At the SevenNet-0 (machine-learned potential) level, AlZn$_{7}$Ba$_{2}$ in P$\bar{4}$m2, No. 115 shows an atomic volume of 23 A^3/atom.
At the r²SCAN level, Ta$_{2}$Ti in P6$_{3}$/mmc, No. 194 shows an atomic volume of 19 A^3/atom.
According to DFT-LDA, B2 RuTi ([111] axis strained uniaxially by -1.5%) has an atomic volume of 14 A^3/atom. In experiments on unstrained RuTi (Pm-3m), the volume is 14.47 Å³/atom (diffraction).
According to r²SCAN, SrGeP$_{2}$O$_{8}$ in C2/m, No. 12 (biaxial ε$_{∥}$ = +1.2%, (001) plane) has an atomic volume of 12 A^3/atom. When unstrained SrGeP2O8 (C2/c) is measured, the volume is 12.17 Å³/atom (293 K, diffraction).
At the PET-MAD-S 1.6 (machine-learned potential) level, Ru$_{3}$Ti$_{2}$Zr$_{2}$N$_{7}$ in R3m, No. 160 (biaxial ε$_{∥}$ = -1.5%, (0001) plane) shows an atomic volume of 10 A^3/atom.
According to GGA-PBEsol, Co$_{3}$Sr$_{2}$BaO$_{6}$ in C2, No. 5 has an atomic volume of 15 A^3/atom.
At the r²SCAN level, ordered Ge$_{1.25}$Si$_{1.75}$C in Pm, No. 6 shows an atomic volume of 16 A^3/atom.
According to PET-OMAD-S (machine-learned potential), orthorhombic calcium zirconium trioxide ([010] axis strained uniaxially by -1.6%) has an atomic volume of 13 A^3/atom. When unstrained CaZrO3 (Pnma) is measured, the volume is 12.87 Å³/atom (diffraction).
According to GGA-PBEsol, HfRb$_{4}$Se$_{4}$ in I$\bar{4}$2m, No. 121 (biaxial ε$_{∥}$ = +0.75%, (001) plane) has an atomic volume of 48 A^3/atom.
At the PET-OMat-S (machine-learned potential) level, Ga7N2P5 in I-4m2 shows an atomic volume of 18 A^3/atom.
At the r²SCAN level, 21R-carborundum (external pressure of 2 GPa) shows an atomic volume of 10 A^3/atom. When SiC (P3m1) at ambient pressure is measured, the volume is 10.35 Å³/atom (diffraction).
At the PET-MAD-S 1.6 (machine-learned potential) level, Ga$_{2}$CuPtSr in P4/nmm, No. 129 (biaxial ε$_{∥}$ = +1%, (001) plane) shows an atomic volume of 20 A^3/atom.
At the r²SCAN level, NaCl-type plutonium antimonide (biaxial ε$_{∥}$ = +0.75%, (001) plane) shows an atomic volume of 32 A^3/atom. In the lab, unstrained PuSb (Fm-3m) shows a volume of 30.15 Å³/atom (diffraction).
At the r²SCAN+D3(BJ) level, C$_{14}$N$_{2}$H$_{6}$SeS in P1, No. 1 (external pressure of 6 GPa) shows an atomic volume of 9 A^3/atom.
According to GGA-PBEsol, PdMn$_{2}$Hf$_{3}$ in P4/mmm, No. 123 (biaxial ε$_{∥}$ = +1%, (110) plane) has an atomic volume of 16 A^3/atom.
At the HSE level, C38-type manganese aluminum germanide (remark: doubtful) shows an atomic volume of 17 A^3/atom. Experiment gives it a volume of 15.15 Å³/atom (diffraction).